Simulation summary

ordered Mo₀.₅W₀.₅S₁.₅Se₀.₅, 2D slab by DFT (PBE) (remark: doubtful) → VBM depth below vacuum 5.84 eV
orthorhombic VMo₃Se₈ (Imm2, orthorhombic) by GFN1-xTB (tight binding) (remark: doubtful: it relaxed to a cell whose proportions differ from the given one's by over 8%) → density of states within about 0.4 eV of the Fermi energy 0.538 states/eV per atom
trigonal ordered GaTe₀.₅Se₀.₂₅S₀.₂₅ (P3m1, trigonal), +2.4% equibiaxial strain in (0001) by r²SCAN+D3(BJ) → theoretical smallest valence-to-conduction band gap at the same k-point 0.268 eV
trigonal Ta₂WNbP₄ (P3m1, trigonal) by SevenNet-l3i5 (machine-learned potential) → cell volume per atom 15.7 A^3/atom
CsAuTe (Pmma), -3.6% biaxial strain in the (001) plane by AM05 → theoretical smallest valence-to-conduction band gap at the same k-point 1.161 eV
TlI, sheet, +2% biaxial strain in its plane by DFT (r2SCAN) → VBM depth below vacuum 5.65 eV
monoclinic hexaindium heptasulfide (P2₁/m, monoclinic), under 6 GPa by DFT (PBEsol) → cell volume per atom 20.4 A^3/atom; vs measured: In6S7 (P21/m) at ambient pressure: volume 22.86 Å³/atom (diffraction)
Cs2RbNi2Au5 (Amm2) by DFT (PBE) → formation energy from the elements -0.06 eV per atom
orthorhombic ordered Ga₀.₄Al₀.₆As₀.₂Sb₀.₈ (Imm2, orthorhombic) by DFT (PBE) (remark: doubtful) → effective mass of electrons 0.15 m_e
orthorhombic ordered Zn₀.₅Hg₀.₅Se₀.₅Te₀.₅ (Pmm2, orthorhombic) by PET-OMat-S (machine-learned potential) → formation energy from the elements -0.36 eV per atom
ReO3-type tungstia, -0.5% equibiaxial strain in (001) by DFT (r2SCAN) (remark: doubtful) → effective mass of electrons 0.26 m_e; vs measured: unstrained WO3 (P21/c): electron mass 0.9 m_e (298 K, approximate value)
KTlCl2 (P-3m1) by DFT (PBE) (remark: without LO-TO splitting) → highest phonon wavenumber at q = 0 (without LO–TO splitting) 160 cm^-1
monoclinic InAlO₃ (Cm, monoclinic) by SevenNet-l3i5+D3(BJ) (machine-learned potential) → cell volume per atom 11.2 A^3/atom
rhombohedral ordered K₀.₅Li₀.₅NbO₃ (R3m, rhombohedral), R3m ordering, 70% unlike pairs by SevenNet-l3i5 (machine-learned potential) → cell volume per atom 15.4 A^3/atom
tetragonal RbBr₂I (P4/mmm, tetragonal) by DFT (PBEsol) → elastic stiffness constant C11 10.30 GPa, elastic stiffness constant C12 6.24 GPa, elastic stiffness constant C13 -0.45 GPa, elastic stiffness constant C33 57.81 GPa, elastic stiffness constant C44 -1.40 GPa
orthorhombic NaZnHCl₂ (Pmmm, orthorhombic), under 10 GPa by DFT (PBE) → maximum first-shell Zn–neighbour separation r_max 1.638 Å, dilatation ΔV/V -15.94 %
orthorhombic ordered WGe₀.₅Si₁.₅ (Cmmm, orthorhombic), uniaxial [100] strain of -3%, laterally clamped by DFT (PBEsol) (remark: without LO-TO splitting) → highest phonon wavenumber at q = 0 (without LO–TO splitting) 453 cm^-1
Pt8In2As (P4/mmm) by PET-OMAD-S (machine-learned potential) → cell volume per atom 16.1 A^3/atom
orthorhombic HfWO₅ (Pmn2₁, orthorhombic), [100] axis strained uniaxially by -0.5% by DFT (PBEsol) → maximum first-shell W–neighbour separation r_max 2.124 Å, mean transverse strain ε_trans 0.138 %
orthorhombic Cd₂SnMgO₄ (Pmm2, orthorhombic) by PBE0@PBE → theoretical smallest valence-to-conduction band gap at the same k-point 3.243 eV
tetragonal ordered Zr₀.₅Hf₀.₅O₂ (P4̄m2, tetragonal), +2% equibiaxial strain in (001) by DFT (PBEsol) → cell volume per atom 11.3 A^3/atom
monoclinic Fe₂CoNi (P2/m, monoclinic) by EAM (force field) (remark: without LO-TO splitting) → highest phonon wavenumber at q = 0 (without LO–TO splitting) 314 cm^-1
In3GaTe4, sheet, +1.5% biaxial strain in its plane by HSE06@PBE → VBM depth below vacuum 5.64 eV
trigonal ordered ZnS₀.₅Te₀.₅ (P3m1, trigonal) by PET-MAD-S 1.6+D3(BJ) (machine-learned potential) (remark: without LO-TO splitting) → highest phonon wavenumber at q = 0 (without LO–TO splitting) 299 cm^-1